Calculated properties

GaInAs2 (C2/m)
functional: PBEsol
computed energy gap: 0.0 eV
observed: Ga0.5In0.5As (alloy): band gap = 0.8 eV (polycrystal, 100 K, direct, n = 5e16 to 2.5e18 cm-3, photoconductivity)

tantalum(IV) telluride (TaTe<sub>2</sub>) (P6<sub>3</sub>/mmc, No. 194)
functional: PBE+D3(BJ)
V/N: 26 Å³/atom
observed: TaTe2 (C2/m): volume = 26.32 Å³/atom (diffraction)

ordered MoSe<sub>0.5</sub>Te<sub>1.5</sub> (P3m1, No. 156), under biaxial strain of -2.25% in the (0001) plane
functional: PBE+D3(BJ)
effective mass of electrons: 0.41 m0

In6P3As2Sb (P3m1)
functional: PBE0
computed minimum direct band gap: 0.629 eV

delafossite RhCuO<sub>2</sub> (R-3m, No. 166), [0001], [1-100] shear strain component = +2.25%
functional: PBEsol
computed minimum direct band gap: 0.986 eV

ZrSi<sub>2</sub>CGe<sub>2</sub> (Imm2, No. 44)
functional: SevenNet-l3i5 (machine-learned potential)
V/N: 19 Å³/atom

Cd<sub>6</sub>S<sub>3</sub>Se<sub>2</sub>Te (Cm, No. 8), +1% [100] uniaxial strain, lateral dimensions fixed
functional: LDA
strain energy: 0.512 meV per atom
σ<sub>uniaxial</sub> (tensile > 0): 0.851 GPa

AlInAsSb (Pmm2, No. 25), under biaxial strain of -0.5% in the (001) plane
functional: PBE
remark: without LO-TO splitting
ω<sub>max</sub>(Γ): 320 cm-1

AlScB<sub>2</sub>N<sub>4</sub> (Pm, No. 6), in the unit cell of GaAlB<sub>2</sub>N<sub>4</sub>
functional: PBE
remark: without LO-TO splitting
ω<sub>max</sub>(Γ): 1126 cm-1

Nb<sub>3</sub>Hf (P-6m2, No. 187)
functional: RPBE
V/N: 20 Å³/atom

Al4PAs3 (I-42m)
functional: GFN1-xTB (tight binding)
Hill shear modulus: 30.71 GPa
Young's modulus E in the Hill approximation: 80.13 GPa
elastic stiffness constant C<sub>11</sub>: 94.73 GPa
elastic stiffness constant C<sub>12</sub>: 55.18 GPa
elastic stiffness constant C<sub>13</sub>: 55.51 GPa
elastic stiffness constant C<sub>33</sub>: 93.69 GPa

copper aluminum sulfide (CuAlS<sub>2</sub>) (P6<sub>3</sub>/mmc, No. 194)
functional: PBEsol
V/N: 18 Å³/atom
observed: CuAlS2 (I-42d): volume = 18.38 Å³/atom (diffraction)